## Cs<sub>2</sub>NaWCl<sub>6</sub> (space group #225)
r²SCAN+rVV10 results
net moment: 0.00 μB/atom

## Y<sub>2</sub>Mg<sub>5</sub>Pt<sub>5</sub>Sn<sub>3</sub> (space group #156)
GGA-PBE results
net moment: 0.00 μB/atom

## NaCdBr<sub>3</sub> (space group #148)
r²SCAN+rVV10 results
net moment: 0.00 μB/atom

## hexagonal Cs5PtCl3 (space group P-62m)
HSEsol results
net moment: 0.00 μB/atom

## YbNiGe (space group #62)
r²SCAN results
net moment: 0.00 μB/atom

## CsKP<sub>3</sub> (space group #69)
HSEsol results
net moment: 0.00 μB/atom

## AlCrF<sub>5</sub> (space group #65)
r²SCAN+U results
net moment: 0.00 μB/atom

## AgNS<sub>2</sub>O<sub>4</sub>F<sub>2</sub> (space group #5)
r²SCAN results
net moment: 0.00 μB/atom

## EuCdSi (space group #187)
r²SCAN results
net moment: 2.35 μB/atom

## NH<sub>4</sub>FeS<sub>2</sub> (space group #15)
r²SCAN+rVV10 results
net moment: 0.00 μB/atom

## Na<sub>2</sub>CdPb (space group #225)
r²SCAN results
net moment: 0.00 μB/atom

## antifluorite rubidium telluride (space group #225)
r²SCAN+rVV10 results
net moment: 0.00 μB/atom

## VFe<sub>2</sub>Co (space group #216)
r²SCAN results
net moment: 1.44 μB/atom

## Rb<sub>2</sub>GeSe<sub>3</sub> (space group #12)
r²SCAN+rVV10 results
net moment: 0.00 μB/atom

## TiCl3 (space group R32)
GGA-PBE results
net moment: 0.00 μB/atom

## LuAuO2 (space group P63/mmc)
GGA-PBE results
net moment: 0.00 μB/atom

## barium magnesium carbonate (space group #176)
r²SCAN results
net moment: 0.00 μB/atom

## Sr<sub>2</sub>CaUO<sub>6</sub> (space group #14)
r²SCAN+U results
net moment: 0.00 μB/atom

## copper oxysulfate (space group #70)
r²SCANh results
net moment: 0.00 μB/atom
experiment: CuS0.5O2.5 (alloy, C2/m): saturation moment per atom 0.0575 μB (along b, 1.5 K, neutron diffraction)

## KIn3Br4 (space group R3m)
r²SCAN+rVV10 results
net moment: 0.00 μB/atom

## ZrFe<sub>4</sub>P<sub>2</sub>H (space group #31)
r²SCAN results
net moment: 1.12 μB/atom

## CsRb<sub>2</sub>Ag<sub>3</sub>P<sub>2</sub> (space group #166)
HSEsol results
net moment: 0.00 μB/atom

## Mo<sub>3</sub>O<sub>5</sub>F (space group #31)
GGA-PBE results
net moment: 0.00 μB/atom

## Sr2MnWO6 (space group P21/c)
GGA-PBE results
net moment: 0.00 μB/atom

## La4PtO5 (space group P-3m1)
GGA-PBE results
net moment: 0.00 μB/atom

## KAg<sub>2</sub>F<sub>2</sub> (space group #166)
r²SCAN results
net moment: 0.00 μB/atom

## NiMnF8 (space group Imm2)
r²SCAN+U results
remark: the magnetic order is undecided
net moment: 0.30 μB/atom

## RbLaMg<sub>7</sub>As<sub>6</sub> (space group #146)
r²SCAN results
net moment: 0.00 μB/atom

## Hg<sub>2</sub>OI (space group #15)
GGA-PBE results
net moment: 0.00 μB/atom

## MnFeCl<sub>4</sub> (space group #18)
r²SCAN+U results
net moment: 0.00 μB/atom

## RbGa<sub>3</sub> (space group #119)
r²SCAN results
net moment: 0.00 μB/atom

## Co<sub>2</sub>F<sub>7</sub> (space group #4)
r²SCAN results
net moment: 0.00 μB/atom